Calculations on BaNi3 [R-3m] (+3% biaxial strain in the (0001) plane) with WC yield a calculated E<sub>gap</sub> of 0.0 eV. With r2SCAN+D3(BJ), we obtain for Rb2KAu3Bi2 [R-3m] a calculated E<sub>gap</sub> of 1.3 eV. With mBEEF, we obtain for Ag1 Ge4 La2 Ni1 [Amm2] a calculated E<sub>gap</sub> of 0.0 eV. With GGA-PBEsol, we obtain for ordered In<sub>0.5</sub>Ga<sub>0.5</sub>N [P-3m1] a calculated E<sub>gap</sub> of 0.4 eV. In experiments on In0.5Ga0.5N (alloy, wurtzite, P63mc), the band gap is 1.75 eV (film, 295 K, optical absorption). With BLYP, we obtain for titanium(III) phosphide (TiP) [Fm-3m] (cell parameters taken from ScP) a calculated E<sub>gap</sub> of 0.0 eV. Calculations on ordered Ga<sub>0.4</sub>Al<sub>0.6</sub>P [Cm] with HSE yield a calculated E<sub>gap</sub> of 2.3 eV. Calculations on Cd5 Mg1 Te6 [P3m1] (cell parameters taken from MgZn<sub>5</sub>Te<sub>6</sub>) with MN15 yield a calculated E<sub>gap</sub> of 3.2 eV. Calculations on Ge2 Sb2 Se5 [P3m1] with HSE yield a calculated E<sub>gap</sub> of 0.0 eV. Calculations on Al1 Fe4 Si2 V1 [R3m] (R3m-ordered, unlike-pair fraction 25%) with HSE yield a calculated E<sub>gap</sub> of 0.0 eV. Calculations on Co1 Rh4 Ta5 [P4/mmm] with HSE yield a calculated E<sub>gap</sub> of 0.0 eV. Calculations on ordered K<sub>0.5</sub>Na<sub>0.5</sub>SrCl<sub>3</sub> [R3] with mBJ yield a calculated E<sub>gap</sub> of 8.1 eV. With DD-PBE0, we obtain for Al1 Ga1 In1 O6 Sc1 [R3] a calculated E<sub>gap</sub> of 4.8 eV.